DFT results

| Formula | Space group | System | Method | Remark | Heat of formation [eV atom⁻¹] | observed |
|---|---|---|---|---|---|---|
| hexagonal Au1 Ge1 Y1 | P6_3mc | - | B3LYP | - | -0.89 | - |
| wurtzite-stannite Cu2CdGeS4 | - | - | r²SCAN+D4 | - | -0.52 | - |
| monoclinic Cs1 Sb1 Se2 | P2_1/c | - | r2SCAN meta-GGA | - | -0.85 | - |
| karrooite (MgTi2O5) | - | - | LAK | - | -3.31 | formation enthalpy = -2509 kJ/mol (298 K, NIST-JANAF thermochemical tables) |
| monoclinic B6 Ba2 H4 O13 | P2_1 | - | GGA-PBE | - | -2.26 | - |
| monoclinic O13 V6 | C2/m | - | LAK | - | -2.64 | formation enthalpy = -4420 kJ/mol (298 K) |
| Ba2Cu3O4Cl2 | I4/mmm | - | rVV10 | - | -1.71 | - |
| CsB3O5 | P212121 | - | revPBE | - | -2.30 | - |
| spinel CdCr2S4 | - | - | r²SCAN+D3 | D3 may have made this false | -1.05 | - |
| hexagonal Mn5Si3 | P6_3/mcm | - | GGA-PBE | - | -0.33 | formation enthalpy = -231 kJ/mol (298 K) |
| monoclinic Al1 Ca1 N3 Si1 | Cc | - | r2SCAN meta-GGA | - | -1.53 | - |
| cubic Ga4 Mn1 | Im-3m | - | HSE06 hybrid DFT | - | 0.01 | - |
| cubic O1 U1 | Fm-3m | - | revTPSS | - | -2.28 | - |
| chalcopyrite CdSnAs2 | - | - | BLYP | - | -0.15 | formation enthalpy = -60.7 kJ/mol |
| zinc-blende BP | F-43m | - | MS2 | - | -0.54 | formation enthalpy = -115.5 kJ/mol, or -0.5984 eV/atom (298 K, fluorine combustion calorimetry) |
| pyrite-type PtAs2 | - | - | vdW-DF-cx | - | -0.52 | formation enthalpy = -175.7 kJ/mol (powder, 298 K, torsion effusion decomposition pressures) |
| ScAu2 | I4/mmm | - | MS2 | - | -0.84 | formation enthalpy = -250.2 kJ/mol (high-temperature direct synthesis calorimetry) |
| orthorhombic Ag2SO4 | Fddd | - | revTPSS | - | -0.75 | formation enthalpy = -170.5 kcal/mol, or -1.056 eV/atom (298 K) |
| tetragonal Al14 Ca12 O33 | I-4 | - | r²SCAN+rVV10 | - | -3.32 | Al14 Ca12 O33 (I-43d): formation enthalpy = -4617 kcal/mol (298 K) |
| monoclinic As1 I1 Se1 | P2_1/c | - | B3LYP | it relaxed far from the starting structure | -0.17 | - |
| half-Heusler LiZnP | - | - | MS2 | - | -0.54 | - |
| cubic Bi1 Gd1 Pd1 | F-43m | - | LAK | - | -0.84 | - |
| rutile MnF2 | P42/mnm | on the r2SCAN+U structure | RPA | from α-Mn and F₂ molecules | -2.91 | formation enthalpy = -190 kcal/mol (298 K) |
| tetragonal Cd1 I6 Tl4 | P4/mnc | - | r2SCAN meta-GGA | - | -0.77 | - |
| Gd5Si3 | P63/mcm | - | vdW-DF-cx | - | -0.71 | - |
| bixbyite In2O3 | Ia-3 | - | GGA-PBE | - | -1.56 | formation enthalpy = -926 kJ/mol (C-M2O3 type, 298 K) |
| tetragonal Co1 Ge3 La1 | I4mm | - | HSEsol | - | -0.56 | - |
| CrB-type HfPt | - | - | r²SCAN+rVV10, corrected for spin-orbit coupling | - | -1.21 | formation enthalpy = -226 kJ/mol (experimental value quoted from Gachon et al.) |
| B2 YRh | Pm-3m | - | GGA-PBE | - | -0.83 | formation enthalpy = -152.2 kJ/mol, or -0.7887 eV/atom (powder, direct synthesis calorimetry at 1473 K) |
| rocksalt AgBr | - | - | PBE0 | - | -0.50 | formation enthalpy = -100.37 kJ/mol (298 K) |
| Ru2MnGe | Fm-3m | on the r2SCAN structure | RPA | from α-Mn | -0.31 | - |
| D8m Mo5Si3 | - | - | GGA-PBE | - | -0.40 | formation enthalpy = -67.8 kcal/mol (298 K) |